Compound; Space group; Case; Theory; Result; experiment
Zr3InN; Pm-3m; -3% uniaxial strain along [001], other dimensions held; HSE03; theoretical band gap 0.00 eV; -
Sc8SeS5Te6; Pm, #6; -; HSE06+D3(BJ); theoretical band gap 0.36 eV; -
HgV2O6 (mercury(II) metavanadate); Amm2, #38; -; OFR2; theoretical band gap 1.25 eV; -
PdSe2; Pa-3; -; r2SCAN+SOC; volume 20.2 Å^3/atom; PdSe2 (Pbca): volume 21.20 Å³/atom (diffraction)